First-principles data

| formula | space group | case | method | remark | result | expt. |
|---|---|---|---|---|---|---|
| KNaTl2Br4 | P2/m | - | HSE06 | - | calculated band gap 3.9 eV | - |
| KHfO₃ | C2/m | - | r2SCAN-L | - | volume 14 Å³/atom | - |
| Al2PSb | P-4m2 | - | PBEsol | - | calculated band gap 0.5 eV | - |
| MgCdZnO₃ | Cm | - | r2SCAN+D3(BJ) | - | formation energy -1.9 eV/atom | - |
| K₂InCl₅ | C2 | - | HSE06 | - | formation energy -1.7 eV/atom | - |
| tetragonal KN₃ | - | - | PBEsol | - | lattice constant a 6.064 Å; lattice constant c 7.045 Å; density 2.080 g/cm³; mean distance to the nearest neighbour 1.620 Å | a = 6.113 Å (diffraction), density = 2.038 g/cm³ |
| NaLiAu2F8 | C2/m | +3.6% biaxial strain in the (001) plane, other dimensions held | HSE06 | - | calculated band gap 4.6 eV | - |
| TaMo₄N₅ | Amm2 | - | PBEsol | without LO-TO splitting | highest zone-center phonon frequency 611 cm-1 | - |
| B1 TiC | - | under uniaxial strain of -1.5% in the [001] direction | HSE06 | - | lowest optical phonon at the zone centre (negative if imaginary) 520.8 cm⁻¹ | - |
| MgHgO₂ | R-3m | P = 4 GPa | HSEsol | - | calculated smallest direct gap 3.498 eV | - |
| Mg₃HgO₄ | P-6m2 | - | AM05 | - | lowest optical phonon at the zone centre (negative if imaginary) 38.31 cm⁻¹ | - |
| Ga2AlBSb4 | I-42m | - | r2SCAN-L | - | calculated band gap 0.7 eV | - |
| BaSrPb | F-43m | - | PET-OMAD-S (machine-learned potential) | without LO-TO splitting | highest zone-center phonon frequency 88 cm-1 | - |
| MgZn3S4 | P-43m | -3% biaxial strain in the (001) plane | r²SCAN | - | volume 20 Å³/atom | - |
| KRbAgRhF₆ | F-43m | - | PET-MAD-S 1.6 (machine-learned potential) | - | bulk modulus 56 GPa | - |
| TiCo₂Al₂ | I4/mmm | P = 4 GPa | MACE-MPA-0 (machine-learned potential) | doubtful: it relaxed to a cell whose proportions differ from the given one's by over 8% | volume 13 Å³/atom | - |
| CdHg₄S₂Se₃ | R3m | - | PBEsol | - | formation energy -0.3 eV/atom | - |
| K2PdS2 | Immm | - | LDA | - | calculated band gap 0.9 eV | - |
| NbTaAl₂ | Cmmm | - | MS1 | - | formation energy -0.3 eV/atom | - |
| GaP | P-6m2 | - | LDA | - | density of states within about 0.2 eV of the Fermi level 0.400 states/eV per atom; mean Fermi velocity 10.73 10⁵ m/s; energy relative to the zinc blende structure 488.5 meV/atom | - |
| K2PbHgCl6 | R3 | - | PBEsol | - | elastic constant C33 27.45 GPa; elastic constant C44 6.92 GPa; Poisson's ratio (Hill average) 0.394; longitudinal speed of sound in a polycrystal 3.009 km/s; transverse speed of sound in a polycrystal 1.257 km/s; elastic Debye temperature 136.3 K | - |
| Sr₂ZnNi₃Si₄N₂ | C222 | - | r²SCAN | - | volume 15 Å³/atom | - |
| Mo₂IrRu₅Al₄ | I4/mmm | - | HSE06 | - | calculated band gap 0.0 eV | - |
| LuZr₂N₃ | I4/mmm | - | r²SCAN | - | resistivity from phonons at 300 K (in the basal plane) 17.32 μΩ cm; resistivity from phonons at 300 K (along c) 25.87 μΩ cm; electron-phonon coupling constant λ 0.655; electrons' mean free path at 300 K 5.731 nm | - |